First-principles data

Experiment gives PbHfO3 (perovskite, Pbam) a band gap of 3.4 eV (optical measurement). cubic lead hafnate (initial space group: Pm-3m) was studied in HSE06, where its computed E_g (direct) equals 3.500 eV.
Within PBEsol, Zr3SiGe2O12 [P2] is found to have a computed E_g (direct) of 4.559 eV.
ordered LiTa0.5Nb0.5O3 [R-3] was studied in PBE0, where its computed E_g (direct) equals 5.211 eV.
the scandium indium oxide ScIn3O6 [R3] (-3% strain along the [0001] axis, no transverse cell relaxation) was studied in PBEsol, where its computed E_g (direct) equals 2.371 eV.
ordered Mg0.25Cd0.5Zn0.25Te [P3m1] was studied in PBE, where its computed E_g (direct) equals 0.955 eV.
Within HSE03, ordered Ba0.5Sr0.5Zr0.5Hf0.5O3 [Pmmm] is found to have a computed E_g (direct) of 4.799 eV.
Within HSE06@PBE, ordered Ba0.5Sr0.5Bi2O6 [P2/m] is found to have a computed E_g (direct) of 2.565 eV.
A 2D slab of BiIn2SbTe6 (uniaxial Δa/a_0 = +2% at fixed transverse dimensions, with a the shortest lattice vector) was studied in HSEsol (remark: doubtful: the step to a band edge, which was taken from another method's bands, may not hold here), where its computed E_g (direct) equals 0.374 eV.
ordered Ge0.5Si0.5O2 [Cmmm] was studied in r2SCAN, where its computed E_g (direct) equals 4.059 eV.
HgZn3Se2Te2 [P3m1] (+3% biaxial strain in the (0001) plane, other dimensions held) was studied in HSE06+D3(BJ), where its computed E_g (direct) equals 0.423 eV.
Within PBEsol, ordered Mg0.5Zn0.5SnO3 [R3] (constrained to the CdZnSn2O6 lattice) is found to have a computed E_g (direct) of 1.788 eV.
ordered AlP0.75Sb0.25 [Cm] was studied in r2SCAN, where its computed E_g (direct) equals 1.031 eV.
the lithium silver antimonide Li2AgSb [Cmcm] (under biaxial strain of +1.6% in the (001) plane) was studied in HSE06@PBE, where its computed E_g (direct) equals 0.662 eV.
Within PBEsol, K2H2OS [Pm] is found to have a computed E_g (direct) of 3.128 eV.
SrAl2HfO6 [R32] was studied in PBE, where its computed E_g (direct) equals 3.929 eV.
Experiment gives unstrained LiBO2 (P21/c) an optical gap of 7.56 eV (vacuum-UV transmission cutoff). Within revTPSS, lithium metaborate (LiBO2) [P2_1/c] (-2.25% axial strain in the [001] direction) is found to have a computed E_g (direct) of 6.017 eV.
W2TeO9 [P4/mmm] (under biaxial strain of +2% in the (001) plane) was studied in r2SCAN (remark: doubtful: the gap is so narrow that the bands may be crossed or inverted), where its computed E_g (direct) equals 1.379 eV.
Within r2SCAN, Ce3ZrO8 [C2/c] is found to have a computed E_g (direct) of 2.317 eV.
Experimentally, unstrained Zr0.5Ti0.5O2 (alloy, Pbcn) has a band gap of 3.65 eV (diffuse reflectance at room temperature). ordered Zr0.5Ti0.5O2 [Pc] (under biaxial strain of -3.6% in the (010) plane) was studied in GW (G0W0@PBE), where its computed E_g (direct) equals 4.434 eV.
Cd6S2SeTe3 [Cm] (under biaxial strain of +2% in the (001) plane) was studied in HSE06@PBE, where its computed E_g (direct) equals 1.377 eV.
ordered PbHg0.5Zn0.5S2 [Cm] (constrained to the Cd2HgZnS4 lattice) was studied in PBE0, where its computed E_g (direct) equals 1.977 eV.
CSnO4 [P2_1] was studied in HSE06@PBE, where its computed E_g (direct) equals 3.550 eV.
Experimentally, unstrained TiO2 (rutile, P42/mnm) has a smallest direct gap of 3.2 eV. Within HSE06, rutile (titania) (under biaxial strain of +0.5% in the (001) plane) is found to have a computed E_g (direct) of 3.313 eV.
BaSrZrGeO6 [F-43m] was studied in LDA, where its computed E_g (direct) equals 4.084 eV.
GaAlN2 [Cm] was studied in PBEsol, where its computed E_g (direct) equals 2.882 eV.
ordered GaSe0.5S0.5 [P6_3mc] was studied in PBE+D3(BJ), where its computed E_g (direct) equals 1.164 eV.
A sheet of WSSe was studied in WC, where its computed E_g (direct) equals 1.821 eV.
GeSi2O6 [C2] was studied in HSE06, where its computed E_g (direct) equals 6.858 eV.
Ca2Mg2OF6 [Pmmn] (under biaxial strain of +2% in the (001) plane) was studied in PBEsol, where its computed E_g (direct) equals 4.493 eV.
the potassium lanthanum zirconium oxide KLaZr2O6 [P4/mmm] was studied in HSE06, where its computed E_g (direct) equals 4.813 eV.
Experiment gives MgBr2 (P-3m1) a band gap of 8.2 eV. Within HSE06@PBE, CdI2-type magnesium bromide [P-3m1] is found to have a computed E_g (direct) of 5.552 eV.
the scandium indium aluminum nitride Sc3InAl2N6 [Cm] (under biaxial strain of -0.75% in the (001) plane) was studied in PBE, where its computed E_g (direct) equals 1.240 eV.